First-principles data

Calculations on Nb5In (space group Cmmm, no. 65) with r²SCAN yield a volume of 18.5 Å³/atom.
With r²SCAN, we obtain for the Bi6ZrO12 (0001) surface (space group R-3, no. 148) (remark: perhaps lowered by a distortion) a surface energy of 0.43 J/m2.
With r²SCAN, we obtain for TiMn (space group Pm-3m) a shear modulus of 55 GPa and a Young's modulus of 136 GPa.
Calculations on Mg2GeO4 (space group P-3m1, no. 164) with r²SCAN yield a density of 4.00 g/cm³, an energy above competing phases of 72 meV/atom and a cohesive energy of 5.16 eV/atom. When Mg2GeO4 (olivine, Pnma) is measured, the density is 4.029 g/cm³ (single crystal, 298 K).
Calculations on Sr2Bi4Ti5O18 (space group P1, no. 1) with r²SCAN+rVV10 yield a net magnetic moment of 0.00 μB/atom.
With r²SCAN, we obtain for the NaPaO3 (100) surface (space group Pm-3m, no. 221) an ionization energy of 4.08 eV.
With r²SCAN, from the optical spectrum, we obtain for Sr4Nb3O10 (space group I4/mmm, no. 139) a plasma energy of the free electrons of 3.62 eV.
Calculations on the Ti3Nb3Sn2 (0001) surface (space group R32, no. 155) with r²SCAN yield a work function of 3.88 eV.
Calculations on NiSbAs (space group Pmn21, no. 31) with r²SCAN+rVV10 yield a shear modulus of 56 GPa and a Young's modulus of 143 GPa.
With r²SCAN with the gap of HSE06, with independent particles, we obtain for BaCu2(AsO4)2 (space group P21/c) a film's extinction coefficient k at 365 nm of 0.00 and a film's refractive index n at 365 nm of 1.91.
With r²SCAN, we obtain for CdInPS (space group R3m) a lattice thermal conductivity along a at 300 K by the Boltzmann equation in r2SCAN of 18.86 W/(m K), a lattice thermal conductivity along b at 300 K by the Boltzmann equation in r2SCAN of 18.86 W/(m K), a lattice thermal conductivity along c at 300 K by the Boltzmann equation in r2SCAN of 17.53 W/(m K), a free path beyond which half of the heat is carried at 300 K by the Boltzmann equation in r2SCAN of 215.0 nm, a mean lattice thermal conductivity with one isotope of each element at 300 K by the Boltzmann equation in r2SCAN of 19.03 W/(m K) and a share of the heat-carrying phonons' scattering that is by four-phonon collisions at 300 K by the Boltzmann equation in r2SCAN of 23.7 %.
With r²SCAN+D4, we obtain for the α-As2Te3 (100) surface an ionization energy of 4.85 eV.
Calculations on Al2GeSe (space group P-4m2, no. 115) with G0W0@r²SCAN (with r²SCAN's spin-orbit coupling added) yield a calculated least direct gap by G0W0 with spin-orbit coupling of 1.44 eV and a calculated excess of the least direct gap over the band gap by G0W0 with spin-orbit coupling of 0.00 eV.
Calculations on ScV2O6 (space group Cm) with r²SCAN+U yield a lowest optical vibration at Γ of 56 cm⁻¹.
With r²SCAN, we obtain for the Ba3Ag3Au2 (041) surface (space group Cmcm, no. 63) (remark: perhaps lowered by a distortion) a surface energy of 0.52 J/m2.
With r²SCAN+rVV10, we obtain for HgIn (space group R-3m, no. 166) (nonmagnetic calculation) a volume of 24.9 Å³/atom. In experiments on HgIn (R-3m), the volume is 24.12 Å³/atom (diffraction).
With DD-r²SCANH, we obtain for LiBC4N4 (space group P-43m) an excess of the least direct gap over the band gap by DD-r2SCANH of 0.13 eV.
With G0W0@r²SCAN, with spin-orbit coupling where it matters, averaged at 300 K, over all directions, we obtain for CdSbSe2Cl (space group C2/m, no. 12) a mean hole mass by G0W0 of 0.852 mₑ.
With r²SCAN, we obtain for the Sr2La2MgSn3O12 (010) surface (space group P1, no. 1) (remark: may be polar) a surface energy of 1.44 J/m2.
With r²SCAN, we obtain for the Pb2In3Br7 (110) surface (space group Cmc21, no. 36) (remark: perhaps lowered by a distortion) a surface energy of 0.13 J/m2.
Calculations on Cu3SbTe4 (space group I-42m, no. 121) with r²SCAN (remark: without scattering by electrons; metallic, and in good metals electrons carry most of the heat; the lattice part leaves out scattering by electrons, so may be too high) yield a lattice thermal conductivity along a at 300 K by the Boltzmann equation in r2SCAN of 6.32 W/(m K), a lattice thermal conductivity along b at 300 K by the Boltzmann equation in r2SCAN of 6.32 W/(m K), a lattice thermal conductivity along c at 300 K by the Boltzmann equation in r2SCAN of 5.10 W/(m K), a mean lattice thermal conductivity with one isotope of each element at 300 K by the Boltzmann equation in r2SCAN of 5.99 W/(m K) and a lattice thermal conductivity in its best direction at 300 K by the Boltzmann equation in r2SCAN of 6.32 W/(m K). Experiment gives Cu3SbTe4 (phase not stated) a thermal conductivity of 5 W/(m K) (300 K).
With r²SCAN, we obtain for ZrW7 (space group Im-3m, no. 229) a formation energy of 0.05 eV/atom.
With r²SCAN, we obtain for Ba2NiO4 (space group I4/mmm, no. 139) a formation energy of -2.09 eV/atom.
With r²SCAN, we obtain for Ca2PdCu2 (space group Immm, no. 71) a formation energy of -0.33 eV/atom.
Calculations on Cu2Sb-type MnAlGe (space group P4/nmm, no. 129) with r²SCAN, for the best-conducting or the mean polarisation (remark: above a zero of ε1 at 0.68 eV that is too damped to count) yield an energy of the lowest plasmon for the best-conducting or the mean polarisation of 17.87 eV.
Calculations on LaPt (space group Cmcm) with r²SCAN yield a volume of 25.3 Å³/atom.
With HSE, we obtain for α-ZnMoO4 a static dielectric constant of 9.1. Measurements on it find a static permittivity of 8.67 (ceramic, microwave frequency).
Calculations on FeCo6Al5 (space group P-3m1) with r²SCAN yield a formation energy of -0.47 eV/atom.
Calculations on MnPtAl (space group P-62m, no. 189) with r²SCAN+DMFT at 600 K with a fixed double counting yield a resistivity's change with a tenth of the assumed scattering rate of 3 %, a paramagnet's power factor at 600 K by DMFT of 0.2 μW/(cm K²) and a paramagnet's electronic thermal conductivity at 600 K by DMFT of 9.6 W/(m K).
Calculations on the Mn2Al (102) surface (space group I4/mmm, no. 139) with r²SCAN yield a surface energy of 1.64 J/m2.
With r²SCAN, we obtain for the (001) surface of NbCuSi2 (space group P4/nmm) a surface energy of 2.16 J/m2.
With Boltzmann equation in the hybrid HSE06, we obtain for Gd2HfO5 (space group Cmcm, no. 63) (remark: without scattering by spins) a ratio of the lattice thermal conductivity in HSE06 at 300 K in the best direction to that in the worst of 1.65, a lattice thermal conductivity in HSE06 at 300 K in the worst direction of 7.15 W/(m K) and a mean lattice thermal conductivity at 300 K by the Boltzmann equation in HSE06 of 9.72 W/(m K).